Crystal, Symmetry, System, Theory, Remark, Result, experimental value
LiBC5, #38, -, PBEsol, -, theoretical band gap 0.00 eV, -
NaYF4, #166, -, LDA, -, energy of formation -3.89 eV per atom, "NaYF4 (alloy, P-6): formation enthalpy -2311 kJ/mol (298 K, oxide melt solution calorimetry)"
HfTi3(100) slab, #44, film thickness 6.0 Å, PBE, -, theoretical band gap 0.00 eV, -
TaNbN2, #187, "neutral Ta antisite on the Nb site, vs. pure elements, 36 atoms/cell", PBEsol, -, defect formation energy 0.17 eV, -
Cs3As5O9, P31m, "neutral O vacancy (2-fold site), 34-atom cell", HSE06@PBE, -, theoretical gap between filled and empty levels 2.279 eV, -
ScAgGe, #157, "neutral Ag antisite on the Ge site (next to 3 Ag and 6 Sc), vs. pure elements, 27 atoms/cell", r2SCAN+D3(BJ)-ATM, doubtful: it includes the strain energy of another functional's geometry, defect formation energy 2.30 eV, -
SnGe(11-20) slab, #186, 6.5 Å thick hydrogen-passivated film, PBEsol, -, ionization potential 4.94 eV, -
RbSrCO3F(11-20) slab, #187, film thickness 10.5 Å, r2SCAN+D3(BJ), -, surface energy 0.60 J/m², -
L12 MnPt3, Pm-3m, "(111) surface, 11.2 Å film", PBEsol, -, surface energy 2.01 J/m², -
AlB3N4, #115, "Hg replacing B (site 2 of 2), 8.33% Hg-doped", PBE+D3(BJ), -, theoretical widest gap near the Fermi level 2.331 eV; theoretical gap between filled and empty levels 0.000 eV, -
SrCaTi2O6, I-42m, -, PBEsol, -, volume 11.4 Å³ per atom, -
cubic perovskite SrTaO3, -, -, LAK, doubtful, density of states within about 0.4 eV of the Fermi level 0.253 states/eV per atom, -
InGa3Al2P6, C2, -, r²SCAN, -, volume 21.2 Å³ per atom, -
Zr2CN, R-3m, -, PET-MAD-S 1.6 (machine-learned potential), -, energy of formation -1.59 eV per atom, -
TaMoSe4, P-6m2, -, rev-vdW-DF2, -, lattice constant a 3.377 Å; lattice constant c 12.97 Å, -
AlCl3, #12, "Zn replacing Al, 25% Zn doping, -1.5% biaxial strain in the (001) plane", PBEsol0, "doubtful: the k-mesh, or the interpolation on it, may be too coarse", theoretical widest gap near the Fermi level 6.116 eV; theoretical gap between filled and empty levels 0.000 eV, -
SnSi7, Pm, "neutral Si-on-Sn antisite, under -1% of biaxial strain in the (001) plane ({10-10} on the underlying hexagonal axes), 32-atom cell", PBEsol, -, mean outward shift of the defect site's first shell of neighbours -0.177 Å; largest shift of a host atom 0.179 Å, -
HfTiMo2C4, C2/m, "(010) surface, 4.7 Å film", r²SCAN, -, density of states within about 0.2 eV of the Fermi level 0.363 states/eV per atom, -
BaHfN2(11-20) slab, #160, film thickness 7.3 Å, PBE, -, theoretical smallest direct gap 0.568 eV, "bulk BaHfN2 (P4/nmm): smallest direct gap 2.18 eV (298 K, diffuse reflectance)"
wurtzite ZnSe(10-10) slab, #186, film thickness 10.4 Å, r²SCAN, -, ionization potential 5.92 eV, ZnSe (F-43m): ionisation energy 6.82 eV (vacuum-cleaved surface)
FeSi-type RhGe(001) slab, -, film thickness 4.8 Å, PBEsol, doubtful, density of states within about 0.2 eV of the Fermi level 0.339 states/eV per atom, -
TiSnSe4, Pmn21, "sheet, 2 layers", rVV10, -, mean distance to the nearest neighbour 2.626 Å; height between the outermost atoms 9.394 Å; mean spacing of the layers 6.183 Å, -
SnPt2Se6, #148, "neutral Se antisite on the Sn site, vs. pure elements, 36 atoms/cell", PBE+D3(BJ), -, defect formation energy 1.72 eV, -
Ir2ZnB2(101) slab, #139, film thickness 11.6 Å, PBE, -, surface energy 2.15 J/m², -
MgGeN2, #156, -, SevenNet-l3i5+D3(BJ) (machine-learned potential), -, volume 12.0 Å³ per atom, -
TaNbRu2, #123, -, MACE-MPA-0 (machine-learned potential), -, elastic constant C44 42.53 GPa, -
Ga2Al3Sb5(010) slab, #8, film thickness 4.4 Å, PBE+D3(BJ), -, theoretical band gap 1.26 eV, -
Ti2V2GeSi7, #5, "Cu replacing Si (next to 5 Si, 3 Ti and 2 V), 7.14% Cu-doped", PBE, -, density of states within about 0.4 eV of the Fermi level 0.421 states/eV per atom, -
VSSe, #156, "two-dimensional (2D) nanosheet, 1 monolayer", PBEsol, doubtful, density of states within about 0.2 eV of the Fermi level 0.885 states/eV per atom, -
In2Ga6P6AsSb, Cm, -, MACE-MPA-0 (machine-learned potential), -, shear modulus (Hill average) 34.57 GPa; Young's modulus (Hill average) 88.74 GPa; highest zone-centre vibration of the computed cell 351.4 cm⁻¹; energy of mixing from In8P6AsSb and Ga8P6AsSb in the Cm structure 19.74 meV/atom, -
Li4TaNb3O12, R3, -, optB88-vdW, doubtful: it includes the strain energy of another functional's geometry, energy of mixing from LiNbO3 and LiTaO3 in the R3c structure 1.029 meV/atom, -
HgZn3S4(010) slab, #8, film thickness 5.9 Å, PET-OMat-S (machine-learned potential), -, surface energy 0.30 J/m², -